Calculated properties

NiIr₂ (P-3m1, no. 164), under uniaxial strain of +2% in the [11-20] direction | HISS | net spin moment 0.34 μB per atom
Ni₂PdCoN (P4/mmm, no. 123) | MS0 (remark: not the ground state) | net spin moment 0.18 μB per atom
Al₆Ga₂GdLa (Amm2, no. 38) | PBEsol+U | net spin moment 0.72 μB per atom
AuPt₃Ru₂V₂ (Fmmm, no. 69) | PBEsol | net spin moment 0.09 μB per atom
Sc₂TmO₄I (P4/mmm, no. 123) | r2SCAN | net spin moment 0.25 μB per atom
Mn₂SrSb₂ (P-3m1, no. 164), -1% equibiaxial strain in (0001) | AM05 (remark: not the ground state) | net spin moment 1.33 μB per atom
VPbO2 (R-3m), -1% uniaxial strain along [11-20] | HSE06 | net spin moment 0.48 μB per atom
γ′-Co₃Ti, +1.2% equibiaxial strain in (110) | PBEsol | net spin moment 0.65 μB per atom
RhBaAsO₆ (P312, no. 149), keeping the BaRhSbO₆ lattice | LDA+SOC | net spin moment 0.09 μB per atom
FePt3 (P4/mmm) | HSE06 | net spin moment 0.07 μB per atom [expt.: Fe0.25Pt0.75 (alloy, Fm-3m): saturation moment per atom 0.94 μB (4.2 K, magnetization)]
CaMn2Bi2 (P-3m1) | PBEsol (remark: not the ground state) | net spin moment 1.68 μB per atom
Al₂PdIr₂FeTi₂ (P-4m2, no. 115) | HSEsol | net spin moment 0.11 μB per atom
Ni₅Co (P4/mmm, no. 123), under uniaxial strain of -0.8% in the [110] direction | r2SCAN+rVV10 | net spin moment 0.93 μB per atom
Ce₂O₂S (P-3m1, no. 164), keeping the Sm₂O₂S lattice | mTASK | net spin moment 0.40 μB per atom
MnPt5Fe2 (I4/mmm) | BEEF-vdW (remark: not the ground state) | net spin moment 1.51 μB per atom
FeHCl6 (C2/m), at 2 GPa | LDA | net spin moment 0.00 μB per atom
MnFeLaSi₂ (I-4m2, no. 119) | r2SCAN (remark: doubtful) | net spin moment 0.42 μB per atom
NiCoZrSi₂ (I-4m2, no. 119) | OFR2 | net spin moment 0.19 μB per atom
InCoSc₂ (P4/mmm, no. 123), -0.5% equibiaxial strain in (100) | r2SCAN | net spin moment 0.24 μB per atom
Ba2IrZnO6 (Fm-3m), +2% biaxial strain in the (001) plane, other dimensions held | HSE06 (remark: not the ground state) | net spin moment 0.30 μB per atom
Au₄V (I4/m, no. 87) | HSE06 (remark: not the ground state) | net spin moment 0.43 μB per atom [expt.: saturation moment per atom 0.2 μB (approximate, one of several experimental values)]
Cs2PuCl6 (P-3m1) | PBE0 | net spin moment 0.44 μB per atom
Mo₃TiS₅Se₃ (P3m1, no. 156), keeping the TiSn₃S₅Se₃ lattice | optPBE-vdW | net spin moment 0.33 μB per atom
ZnFe₆Ge (P4/mmm, no. 123) | LDA | net spin moment 1.59 μB per atom